DFT results

According to rVV10, ScAs$_3$S$_6$ (R3m) has a calculated lowest direct bandgap of 0.949 eV.
According to mBJ, KLaSeTe (R3m) has a calculated lowest direct bandgap of 2.450 eV.
According to HSE, Sc2AlN3 (C2/m) has a calculated lowest direct bandgap of 2.416 eV.
According to N12-SX, SrGeAs$_2$O$_8$ (C2/m) (cell parameters taken from BaGeAs$_2$O$_8$) has a calculated lowest direct bandgap of 5.147 eV.
Experimentally, unstrained C (diamond, Fd-3m) has a smallest direct gap of 7.3 eV. According to CAM-B3LYP, C (Fd-3m) ((110)-plane biaxial strain: +1.2%) has a calculated lowest direct bandgap of 9.855 eV, an energy relative to the unstrained structure of 6.297 meV/atom and an average in-plane normal stress (+ tensile, − compressive) of 15.07 GPa.
At the LDA level, Sr$_2$TaNO$_3$ (Cmcm) shows a calculated lowest direct bandgap of 0.939 eV.
According to HSE, Li2SrO2 (P-3m1) has a calculated lowest direct bandgap of 6.050 eV.
Measurements on In0.75Al0.25P (alloy, P63mc) find a band gap of 2.05 eV (nanostructure, 300 K, cathodoluminescence). At the r2SCAN+D3(BJ)-ATM level, ordered In$_{0.75}$Al$_{0.25}$P (I-42m) ((100)-plane biaxial strain: -2.4%, cell clamped out of plane) shows a calculated lowest direct bandgap of 1.915 eV.
According to GGA-PBEsol, KLi$_2$PO$_3$S (Cm) has a calculated lowest direct bandgap of 5.160 eV.
According to MS-B86bl, TlKHgTe (F-43m) has a calculated lowest direct bandgap of 1.391 eV.
Measurements on Ta2O5 (Amm2) at ambient pressure find a band gap of 4.0 eV (powder, diffuse reflectance). At the HSE level, Ta$_2$O$_5$ (Cmmm) (under an applied pressure of 9 GPa) shows a calculated lowest direct bandgap of 4.389 eV.
According to TASK, SrPb$_5$Te$_6$ (C2/m) has a calculated lowest direct bandgap of 1.987 eV.
According to RS-DDH+SOC, Hf$_3$Si$_4$C$_7$ (R3m) has a calculated lowest direct bandgap of 1.471 eV.
At the PBE0 level, In$_2$SSe$_2$ (Cc) shows a calculated lowest direct bandgap of 2.600 eV.
At the HISS level, InAl$_3$P$_3$As (Pmm2) ((001)-plane biaxial strain: -0.75%) shows a calculated lowest direct bandgap of 2.522 eV.
According to HSE, KLaSrF$_6$ (P3) has a calculated lowest direct bandgap of 9.236 eV, a G$_{VRH}$ of 30.00 GPa, a polycrystalline Young's modulus (Hill) of 76.34 GPa, a C$_{11}$ of 95.12 GPa, a C$_{12}$ of 39.77 GPa and a C$_{13}$ of 30.47 GPa.
According to HSE, Ga3AlP2As2 (Fmm2) has a calculated lowest direct bandgap of 2.077 eV.
When unstrained AlP (phase not stated) is measured, the smallest direct gap is 3.62 eV (77 K). At the r2SCAN50 level, wurtzite AlP (P63mc) (-1.6% biaxial strain in the (0001) plane) shows a calculated lowest direct bandgap of 5.892 eV.
At the r2SCANh level, In$_3$Al$_2$P$_3$As$_2$ (Imm2) ((001)-plane biaxial strain: +2%) shows a calculated lowest direct bandgap of 1.706 eV.
At the HSE level, Ge$_3$S$_5$Se (Cm) ((001)-plane biaxial strain: +3%) shows a calculated lowest direct bandgap of 1.020 eV.
At the HSE level, Rb$_2$HfIBr$_5$ (I4mm) (under +0.75% shear between [110] and [001]) shows a calculated lowest direct bandgap of 3.792 eV.
In the lab, unstrained La3TaO7 (orthorhombic weberite, Cmcm) shows a band gap of 4.6 eV. According to HSE, weberite-type La3TaO7 (Cmcm) (-3% uniaxial strain along [010], other dimensions held) has a calculated lowest direct bandgap of 4.961 eV.
At the HSE level, CsAlSe$_3$ (Cc) shows a calculated lowest direct bandgap of 2.923 eV.
At the GAM level, Ba$_4$BiTe$_2$Br (I4/mmm) shows a calculated lowest direct bandgap of 0.673 eV.